DFT results

At the PBEsol level, Ba<sub>2</sub>ZrSnO<sub>6</sub> in P4/mmm, No. 123 (+3.6% biaxial strain in the (110) plane) shows a lattice constant a of 5.911 Å, a lattice constant c of 4.323 Å, a density of 6.393 g/cm³, a mean distance to the nearest neighbour of 2.262 Å, a shortest distance from Ba to its first shell of neighbours of 2.955 Å and a longest distance from Ba to its first shell of neighbours of 3.045 Å.
According to PBEsol, ordered Mg<sub>0.5</sub>Zn<sub>0.5</sub>Te in P3m1, No. 156 has a lattice constant a of 4.400 Å, a lattice constant c of 7.302 Å, a density of 4.677 g/cm³, a mean distance to the nearest neighbour of 2.672 Å, a shortest distance from Zn to its first shell of neighbours of 2.635 Å and a longest distance from Zn to its first shell of neighbours of 2.674 Å.
According to PBE, PbSnBi<sub>2</sub> in P3m1, No. 156 (+1.5% biaxial strain in the (0001) plane) has a lattice constant a of 5.137 Å, a lattice constant c of 6.909 Å, a density of 7.825 g/cm³, a mean distance to the nearest neighbour of 3.172 Å, a shortest distance from Sn to its first shell of neighbours of 3.176 Å and a strain normal to the (0001) plane of -1.018 %.
According to PBEsol, Nb2Cr2CN in P4mm has a lattice constant a of 3.037 Å, a lattice constant c of 7.214 Å, a density of 7.882 g/cm³ and a mean distance to the nearest neighbour of 2.041 Å.
When ScPb2TaO6 (Fm-3m) is measured, a = 8.136 Å (powder X-ray diffraction). At the PBE level, cubic ScPb2TaO6 in Fm-3m shows a lattice constant a of 8.194 Å, a density of 8.890 g/cm³ and a mean distance to the nearest neighbour of 2.189 Å.
According to PBEsol, Fe<sub>3</sub>Co<sub>3</sub>PtNi<sub>5</sub> in Pm, No. 6 has a lattice constant a of 5.012 Å, a lattice constant b of 3.513 Å, a lattice constant c of 7.891 Å, a density of 10.46 g/cm³, a mean distance to the nearest neighbour of 2.433 Å and a β of the conventional cell of 107.8 °.
According to PBEsol, Ga<sub>2</sub>AlN<sub>3</sub> in P3m1, No. 156 (at 12 GPa) has a lattice constant a of 3.102 Å, a lattice constant c of 15.08 Å, a density of 5.511 g/cm³, a mean distance to the nearest neighbour of 1.885 Å, a shortest distance from Al to its first shell of neighbours of 1.862 Å and a longest distance from Al to its first shell of neighbours of 1.879 Å.
According to PBEsol, ordered Hf<sub>0.6</sub>Zr<sub>0.4</sub>O<sub>2</sub> in R-3m, No. 166 (at 4 GPa) has a lattice constant a of 3.546 Å, a lattice constant c of 43.43 Å, a density of 9.249 g/cm³, a mean distance to the nearest neighbour of 2.163 Å, a shortest distance from O to its first shell of neighbours of 2.154 Å and a longest distance from O to its first shell of neighbours of 2.191 Å.
At the PBE+D3(BJ) level, Hf3ZrS8 in C2/m (+2% uniaxial strain along [001]) shows a lattice constant a of 23.81 Å, a lattice constant b of 3.597 Å, a lattice constant c of 6.371 Å, a density of 5.589 g/cm³, a mean distance to the nearest neighbour of 2.541 Å and a shortest distance from Hf to its first shell of neighbours of 2.537 Å.
According to PBEsol, an atomically thin sheet of germanium diiodide (GeI<sub>2</sub>) has a lattice constant a of 4.194 Å, a mean distance to the nearest neighbour of 2.977 Å and a height between the outermost atoms of 3.464 Å.
At the PBE level, HfSi<sub>3</sub>C<sub>4</sub> in P3m1, No. 156 (at 6 GPa) shows a lattice constant a of 3.177 Å, a lattice constant c of 10.56 Å, a density of 5.592 g/cm³, a mean distance to the nearest neighbour of 1.911 Å, a shortest distance from C to its first shell of neighbours of 1.845 Å and a longest distance from C to its first shell of neighbours of 2.060 Å.
According to PBE, Ir<sub>2</sub>Pt<sub>2</sub>GeSi<sub>3</sub> in Pm, No. 6 has a lattice constant a of 5.523 Å, a lattice constant b of 3.602 Å, a lattice constant c of 6.155 Å, a density of 12.63 g/cm³, a mean distance to the nearest neighbour of 2.426 Å and a β of the conventional cell of 90.19 °.